First-principles data

1. ordered Zr0.75Hf0.25O2 (#121): MACE-MPA-0+D3(BJ) (machine-learned potential) volume per atom 11.4 Å3/atom
2. PbSe (#63): rev-vdW-DF2 volume per atom 28.7 Å3/atom [expt.: PbSe (Fm-3m): volume = 28.71 Å³/atom (diffraction)]
3. Ti4C3N (#221), +1.6% biaxial strain in the (001) plane: PBE volume per atom 10.2 Å3/atom
4. SnCuCe (#186): SevenNet-l3i5 (machine-learned potential) volume per atom 23.2 Å3/atom [expt.: SnCuCe (P63/mmc): volume = 23.84 Å³/atom (diffraction)]
5. ordered Hg0.5Cd0.5Te (#160): PBE volume per atom 36.3 Å3/atom
6. ordered InCl0.5I0.5 (#38): LDA volume per atom 30.4 Å3/atom
7. MnNaSb (#129), -1% uniaxial strain along [110]: CHGNet 0.3.0 (machine-learned potential) volume per atom 24.2 Å3/atom
8. AlIn2As2Sb (#156), -2.4% biaxial strain in the (0001) plane: r²SCAN volume per atom 27.7 Å3/atom
9. Sn4PbTe5 (#139), +1% uniaxial strain along [100]: PBE volume per atom 34.1 Å3/atom
10. ordered InSe0.5S0.5 (#160): PET-OMAD-S+D3(BJ) (machine-learned potential) volume per atom 25.8 Å3/atom
11. Si2CSn (#25), at 2.5 GPa: PET-OMat-S (machine-learned potential) volume per atom 17.4 Å3/atom
12. CrWCN (#119): PBEsol volume per atom 9.4 Å3/atom
13. Ga2Pd (#140): PET-MAD-S 1.6 (machine-learned potential) volume per atom 16.1 Å3/atom
14. Ga2S3 (#167): SevenNet-l3i5 (machine-learned potential) volume per atom 18.8 Å3/atom [expt.: Ga2S3 (Cc): volume = 21.34 Å³/atom (294 K, diffraction)]
15. MoN (#194), +1.6% uniaxial strain along [11-20]: SevenNet-0 (machine-learned potential) volume per atom 10.3 Å3/atom [expt.: unstrained MoN (P63mc): volume = 10.01 Å³/atom (diffraction)]
16. Zr3SrBa2O9 (#65): rigid-ion Morse (force field) volume per atom 14.6 Å3/atom